Simulation summary

PET-MAD-S 1.6 (machine-learned potential) predicts that NiAs-type barium oxide [#194] has a V/N of 20.6 Å³ per atom.
EAM (force field) gives AgCu₂ [#139] (remark: doubtful: it relaxed to a cell whose proportions differ from the given one's by over 8%) a V/N of 13.7 Å³ per atom.
r2SCAN+D3(BJ) predicts that S₂Sb₃ScSe₂Te₂ [#8] has a V/N of 28.0 Å³ per atom.
When unstrained GaAs (F-43m) is measured, the volume is 22.59 Å³/atom (diffraction). bond-order (force field) gives wurtzite gallium arsenide [#186] ((11-20)-plane biaxial strain: +3%) a V/N of 23.6 Å³ per atom.
PET-OMat-S (machine-learned potential) gives Be₃Mg₄S₆Se [#160] a V/N of 19.7 Å³ per atom.
MACE-MPA-0 (machine-learned potential) predicts that Au₅GaP [#123] has a V/N of 18.3 Å³ per atom.
GGA-PBEsol predicts that Cd₄CuO₅ [#160] (8 GPa) has a V/N of 14.2 Å³ per atom.
r²SCAN predicts that Bi₃La₆PS₂ [#12] has a V/N of 31.4 Å³ per atom.
MACE-MPA-0 (machine-learned potential) gives Co₆FeMn₅ [#65] a V/N of 11.8 Å³ per atom.
GGA-PBEsol gives Ge₄PdV₇ [#164] a V/N of 13.4 Å³ per atom.
Experiment gives Tl2S (P-3m1) a volume of 28.71 Å³/atom (diffraction). rMS-RPBEl predicts that thallium(I) sulfide [#164] has a V/N of 35.3 Å³ per atom.
PET-OMAD-S (machine-learned potential) gives NbPdSi [Pnma] a V/N of 14.8 Å³ per atom.
PET-OMAD-S (machine-learned potential) predicts that AlAuCu₂ [#123] has a V/N of 13.5 Å³ per atom.
GGA-PBEsol predicts that Ag₄Se₈Sn₃ [#166] ((11-20)-plane biaxial strain: -2.4%) has a V/N of 23.8 Å³ per atom.
GGA-PBEsol gives Co₇Ni₃ [#12] a V/N of 10.4 Å³ per atom.
GGA-PBEsol gives Gd2NiZn3 [Pmm2] (+0.75% uniaxial strain along [010]) a V/N of 18.9 Å³ per atom.
As measured, Ca2FeMoO6 (P21/c) has a volume of 11.52 Å³/atom (diffraction). GGA-PBEsol predicts that Ca₂FeMoO₆ [#225] has a V/N of 11.7 Å³ per atom.
PET-OMAD-S+D3(BJ) (machine-learned potential) gives Ca2PbCl6 [P-31m] (-1.5% biaxial strain in the (0001) plane) a V/N of 26.5 Å³ per atom.
r²SCAN predicts that BeZn3SeTe3 [Amm2] has a V/N of 25.6 Å³ per atom.
r²SCAN predicts that NiP₂Si [#115] ((001)-plane biaxial strain: -1%) has a V/N of 16.5 Å³ per atom.
Experimentally, unstrained C4H5NO4S (P-1) has a volume of 10.29 Å³/atom (150 K, diffraction). r2SCAN+D3(BJ) gives C₄H₅NO₄S [#2] ((100)-plane biaxial strain: +1%) a V/N of 9.9 Å³ per atom.
r²SCAN predicts that Cl₃KZr [#194] has a V/N of 26.4 Å³ per atom.
r²SCAN predicts that cesium diuranate [#12] ((001)-plane biaxial strain: +2.25%) has a V/N of 20.3 Å³ per atom.
PET-MAD-S 1.6 (machine-learned potential) predicts that AuCdY₂ [#225] has a V/N of 24.3 Å³ per atom.
GGA-PBEsol gives In4SnSb2Se [C2] a V/N of 33.7 Å³ per atom.
r²SCAN predicts that Ag₂BaSnZn [#44] has a V/N of 24.9 Å³ per atom.
r²SCAN gives ordered Ag₂Si₀.₅Ge₀.₅S₃ [#8] (6 GPa) a V/N of 19.6 Å³ per atom.
PET-OMAD-S (machine-learned potential) predicts that ordered SrMg₀.₂₅Zn₀.₇₅ [#139] has a V/N of 29.5 Å³ per atom.
rev-vdW-DF2 gives F₃H₃Mo [#160] a V/N of 8.4 Å³ per atom.
r²SCAN predicts that NbSbSc₂ [#123] has a V/N of 21.3 Å³ per atom.
r²SCAN gives GeMoPt [#62] a V/N of 15.2 Å³ per atom.
When C20H14MnO10 (P-1) is measured, the volume is 9.92 Å³/atom (293 K, diffraction). rVV10 gives C₂₀H₁₄MnO₁₀ [#2] a V/N of 9.5 Å³ per atom.